Calculated properties

Within DFT (PBEsol), BiTiPb2Se6 [R-3, #148] (-1% biaxial strain in the (0001) plane) is found to have a V/N of 27.5 Å3/atom.

Within MACE-MPA-0 (machine-learned potential), SnCa2Sr4GeSe8 [C2/m, #12] is found to have a V/N of 28.8 Å3/atom.

MgSb4Te7 [P-3m1, #164] was studied in r2SCAN+rVV10, where its V/N equals 31.9 Å3/atom.

Ag2Li7 [P-31m, #162] was studied in r2SCAN meta-GGA, where its V/N equals 17.6 Å3/atom.

KBa2BiO5 [Immm] was studied in MACE-MPA-0 (machine-learned potential), where its V/N equals 19.9 Å3/atom.

ReAg2Cl6 [Fm-3m, #225] was studied in r2SCAN meta-GGA, where its V/N equals 23.5 Å3/atom. As measured, ReAg2Cl6 (R-3) has a volume of 23.19 Å³/atom (293 K, diffraction).

SnNa2BrI3 [I4mm, #107] was studied in PET-OMAD-S (machine-learned potential), where its V/N equals 41.8 Å3/atom.

PtN2 [Pa-3, #205] (+0.8% biaxial strain in the (001) plane) was studied in PET-MAD-S 1.6 (machine-learned potential), where its V/N equals 9.5 Å3/atom.

GaMg2N [R-3m, #166] was studied in r2SCAN+SOC, where its V/N equals 15.5 Å3/atom.

Within DFT (PBEsol), LaZnSi2 [P21/m] (+0.75% uniaxial strain along [100]) is found to have a V/N of 19.4 Å3/atom.

Pt7Pb [Fm-3m] was studied in r2SCAN meta-GGA, where its V/N equals 16.2 Å3/atom.

ordered PtS1.6Se0.4 [P-3m1, #164] (+3% uniaxial strain along [1-100]) was studied in rev-vdW-DF2, where its V/N equals 18.6 Å3/atom.

Within DFT (PBEsol), β-PbO2 [P42/mnm, #136] is found to have a V/N of 14.1 Å3/atom. As measured, it has a volume of 13.88 Å³/atom (diffraction).

GaPt6W [P4/mmm, #123] was studied in DFT (PBEsol), where its V/N equals 15.0 Å3/atom.

Within SevenNet-l3i5 (machine-learned potential), Ag2Sc3Si4 [C2/m, #12] is found to have a V/N of 17.8 Å3/atom.

ZrYBa2O6 [C2/m, #12] (at 10 GPa) was studied in MACE-MPA-0 (machine-learned potential), where its V/N equals 15.2 Å3/atom.

Within DFT (PBEsol), Be4NaAs2P [C2/m, #12] (remark: doubtful: it relaxed to a cell whose proportions differ from the given one's by over 8%) is found to have a V/N of 15.1 Å3/atom.

Within PET-MAD-S 1.6 (machine-learned potential), Y3MgLi2S6 [C2/m, #12] is found to have a V/N of 19.9 Å3/atom.

Within DFT (PBEsol), Ti2Te3 [R-3, #148] (+1.5% biaxial strain in the (10-10) plane) is found to have a V/N of 24.3 Å3/atom.

PbCoIrMn [F-43m, #216] was studied in TPSS, where its V/N equals 15.2 Å3/atom.

Pt5W [P4/mmm, #123] (at 4 GPa) was studied in PET-OMat-S (machine-learned potential), where its V/N equals 15.4 Å3/atom.

Within DFT (PBEsol), Au3Ir4Fe2 [C2/m, #12] is found to have a V/N of 14.5 Å3/atom.

Within HSE06 hybrid DFT, SrPdCl6 [R-3m] (remark: doubtful: it relaxed to a cell whose proportions differ from the given one's by over 8%) is found to have a V/N of 31.9 Å3/atom.

Within PET-MAD-S 1.6 (machine-learned potential), MgPb3TeS2Se [P1] (at 0.5 GPa) is found to have a V/N of 27.3 Å3/atom.

Sc2MgS4 [R-3m, #166] was studied in rev-vdW-DF2, where its V/N equals 23.4 Å3/atom. As measured, Sc2MgS4 (Fd-3m) has a volume of 21.43 Å³/atom (diffraction).

Within DFT (PBEsol), Ni3CoSc4 [Pmm2, #25] is found to have a V/N of 15.8 Å3/atom.

Within HISS, VAg3Sc3Se8 [R-3m, #166] (remark: doubtful) is found to have a V/N of 22.8 Å3/atom.

Within MACE-MPA-0 (machine-learned potential), ReCoAs2 [P63/mmc, #194] is found to have a V/N of 14.9 Å3/atom.

SiO2 [Ia-3d, #230] (+1.5% biaxial strain in the (111) plane) was studied in DFT (PBEsol), where its V/N equals 17.6 Å3/atom. In experiments on unstrained SiO2 (P3221), the volume is 12.55 Å³/atom (diffraction).

Within rSCAN, ZrN [P63/mmc] is found to have a V/N of 12.2 Å3/atom. As measured, ZrN (Fm-3m) has a volume of 11.99 Å³/atom (diffraction).

Within DFT (PBEsol), TiCr2AlC2 [P63/mmc] (at 5 GPa) is found to have a V/N of 10.3 Å3/atom.

Within EAM (force field), W5Ti2 [C2/m, #12] (+1.6% uniaxial strain along [010]) is found to have a V/N of 16.4 Å3/atom.